Simulation summary

Ti$_2$Ru$_3$P$_2$ (R3m) by optB88-vdW => calculated band-gap energy 0.40 eV
ordered Zr$_2$Ge$_{0.5}$Si$_{0.5}$ (I422) by GGA-PBEsol => cell volume per atom 19.1 Å³ per atom
Zr$_2$W$_2$C$_3$ (R$\bar{3}$m) by HSE => calculated band-gap energy 0.00 eV
LiHgSBr (P3m1) by GGA-PBEsol => formation energy per atom -0.88 eV per atom
CdAsSe3 (R-3), on the lattice of CdPSe3 by HSE06+D3(BJ) => calculated E$_g$ (direct) 2.051 eV
WMo7 (I4/mmm) by optB88-vdW => cell volume per atom 15.9 Å³ per atom
AgH$_4$MoNSe$_4$ (I$\bar{4}$) by PET-OMAD-S+D3(BJ) (machine-learned potential) => softest optical mode frequency at q = 0 (negative if unstable) -210.6 cm-1
MgZr$_3$ (I4/mmm), -1.5% biaxial strain in the (001) plane by r²SCAN+D3(BJ) => cell volume per atom 21.7 Å³ per atom
Cs$_2$LiAlCl$_6$ (Fm$\bar{3}$m) by LDA (remark: without LO-TO splitting) => ω$_{max}$(Γ) 352 cm-1
Sn$_3$Si$_6$C (Imm2), at 1 GPa by HSE => calculated band-gap energy 0.00 eV
ordered Ga$_{0.75}$Al$_{0.25}$N (P3m1), +2.4% biaxial strain in the (0001) plane by GGA-PBEsol => cell volume per atom 11.6 Å³ per atom
Ag$_2$InGaSeTe$_3$ (P1) by MACE-MPA-0 (machine-learned potential) => softest optical mode frequency at q = 0 (negative if unstable) 30.05 cm-1
NbAs2 (C2/m) by GGA-PBEsol => cell volume per atom 17.7 Å³ per atom; vs experimental value: volume = 18.01 Å³/atom (295 K, diffraction)
NbTiN (P4/nmm) by r²SCAN+SOC => density of states N(E) averaged over approximately E$_F$ ± 0.2 eV 0.348 states/eV per atom
GeSi2 (I41/amd) by GGA-PBEsol => cell volume per atom 20.8 Å³ per atom
RuNO$_2$F$_6$ (Cmmm), at 3 GPa by HSE06+D3(BJ) (remark: without LO-TO splitting) => ω$_{max}$(Γ) 2535 cm-1
BaS$_3$ (Aea2), +1.2% uniaxial strain along [010] by GGA-PBEsol => strain-induced change in total energy 0.370 meV/atom, σ (uniaxial, tension positive) 0.378 GPa
AlInO2Cl2 (Pmm2) by SevenNet-l3i5+D3(BJ) (machine-learned potential) (remark: without LO-TO splitting) => ω$_{max}$(Γ) 701 cm-1
AgCu2GaS4 (I-42m) by GGA-PBEsol => density of states N(E) averaged over approximately E$_F$ ± 0.2 eV 0.660 states/eV per atom, G$_{Hill}$ 17.75 GPa, aggregate Young's modulus Y (VRH) 49.79 GPa, single-crystal elastic constant C11 97.33 GPa, single-crystal elastic constant C12 84.45 GPa, single-crystal elastic constant C13 76.24 GPa
CsRb$_2$KH$_4$ (P4/mmm), -3% biaxial strain in the (001) plane by r²SCAN => strain-induced change in total energy 5.214 meV/atom, mean in-plane stress σ$_∥$ (positive = tensile) -1.082 GPa
Ga3BP4 (Amm2) by PET-OMat-S (machine-learned potential) => G$_{Hill}$ 56.35 GPa, aggregate Young's modulus Y (VRH) 139.4 GPa, Poisson's ratio (Voigt–Reuss–Hill average) 0.237, H$_V$ (empirical estimate) 8.509 GPa, longitudinal wave velocity of the polycrystalline aggregate 6.487 km s⁻¹, polycrystalline shear wave velocity 3.807 km s⁻¹
BeHg$_2$Zn$_2$Se$_5$ (I$\bar{4}$m2), -2.4% uniaxial strain along [100] by N12-SX => calculated band-gap energy 1.30 eV
Ba$_2$TiZrO$_6$ (Amm2) by r²SCAN => cell volume per atom 14.1 Å³ per atom
SrMgSe$_2$ (R$\bar{3}$m), +1% biaxial strain in the (0001) plane by r²SCAN => cell volume per atom 25.7 Å³ per atom